First-principles data

DFT (LDA) run on BiAsSe2Te, freestanding sheet, two layers, turned 180°, Te over Bi finished: calculated energy band gap = 0.4 eV
DFT (LDA) run on Ba2TaSnO6 (space group Fm-3m, No. 225), 1 + 1 superlattice finished: calculated energy band gap = 0.0 eV
DFT (r2SCAN) run on stannic selenide, freestanding sheet, two layers, turned 180°, Se over Se finished: calculated energy band gap = 1.0 eV
GW (G0W0 from PBEsol) run on SiSe2 (space group Ibam) finished: calculated energy band gap = 2.8 eV; vs experiment: SiSe2 (phase not stated): band gap 2.4 eV
hybrid DFT (HSE06) run on zirconium nitride bromide, freestanding sheet finished: calculated energy band gap = 2.6 eV
WC run on V2CP MAX phase finished: calculated energy band gap = 0.0 eV
LAK run on BaCaZr2O6 (space group Amm2, No. 38) finished: calculated energy band gap = 4.0 eV
DFT-PBE run on Ti2MoWCN (space group Imm2, No. 44), 1 + 1 superlattice finished: calculated energy band gap = 0.0 eV
PBEsol+D3(BJ) run on Ga2Al2As3Sb (space group C2, No. 5) finished: calculated energy band gap = 0.8 eV
HSEsol run on PbSb2Te4, freestanding sheet, two layers, turned 180°, Te over Sb finished: calculated energy band gap = 0.7 eV
rev-vdW-DF2 run on WMoSe2TeS (space group P3m1, No. 156), 2 + 2 superlattice (remark: doubtful: the gap is so narrow that the bands may be crossed or inverted) finished: calculated energy band gap = 0.1 eV
DFT (LDA) run on molybdenum(IV) telluride, freestanding sheet, two layers, turned 180°, Te over Te finished: calculated energy band gap = 1.1 eV
DFT-PBEsol run on PtPdTe2SeS (space group Pm, No. 6), 1 + 1 superlattice finished: calculated energy band gap = 0.0 eV
DFT (LDA) run on RuNiGeSi (space group Pm, No. 6) finished: calculated energy band gap = 0.0 eV
PBE+D3(BJ) run on CaCl2, sheet, two layers, parallel, Cl over Cl finished: calculated energy band gap = 5.6 eV
HSE06@PBE run on ordered Al0.5Ga0.5N (space group Pmc2_1, No. 26), 1 + 1 superlattice finished: calculated energy band gap = 4.1 eV
rSCAN run on PbCdSeS (space group R3m, No. 160) finished: calculated energy band gap = 0.9 eV
LDA (VWN) run on VSSe, freestanding sheet, two layers, parallel, Se over S finished: calculated energy band gap = 0.0 eV
hybrid DFT (HSE06) run on Ba2TiSnO6 (space group P4/mmm, No. 123) finished: calculated energy band gap = 3.3 eV
PBE+D3(BJ) run on TiSnSe4 (space group P3m1) finished: calculated energy band gap = 0.0 eV
GW (G0W0 from PBE) run on anatase TiO2 (space group I41/amd) finished: calculated energy band gap = 3.6 eV; vs experiment: band gap 3.25 eV (anatase)
DFT (r2SCAN) run on HfZrS2SeTe (space group Cm, No. 8), 1 + 1 superlattice finished: calculated energy band gap = 0.0 eV
r2SCAN+rVV10 run on CoNiAgCuSn4 (space group Pm, No. 6), 2 + 2 superlattice finished: calculated energy band gap = 0.0 eV
HSE06@PBE run on LaTeF (space group P6_3mc, No. 186) finished: calculated energy band gap = 2.6 eV
hybrid DFT (HSE06) run on ZrSSe, freestanding sheet finished: calculated energy band gap = 1.3 eV
r2SCAN+D3(BJ) run on ordered PtGe0.5Si0.5 (space group Pmn2_1, No. 31) finished: calculated energy band gap = 0.0 eV
HSEsol run on ScGaInN3 (space group Pc, No. 7), 2 + 2 superlattice finished: calculated energy band gap = 2.3 eV
r2SCAN+rVV10 run on ordered W0.5Mo0.5Se2 (space group P-6m2, No. 187) finished: calculated energy band gap = 1.0 eV; vs experiment: W0.5Mo0.5Se2 (monolayer, P63/mmc): optical gap 1.65 eV (monolayer, 12 K, photoluminescence)
DFT-PBE run on LaHO2 (space group P2_1/m, No. 11) finished: calculated energy band gap = 4.0 eV
SCAN run on ordered In0.5Ga0.5Sb (space group P3m1, No. 156), 3 + 3 superlattice finished: calculated energy band gap = 0.0 eV; vs experiment: In0.5Ga0.5Sb (alloy, F-43m): band gap 0.34 eV
hybrid DFT (HSE06) run on Mg3As2 (space group Pn-3m) finished: calculated energy band gap = 1.4 eV; vs experiment: Mg3As2 (cubic, Ia-3): band gap 2.6 eV
LDA+SOC run on WMoP2SbAs (space group Pm, No. 6), 2 + 2 superlattice finished: calculated energy band gap = 0.0 eV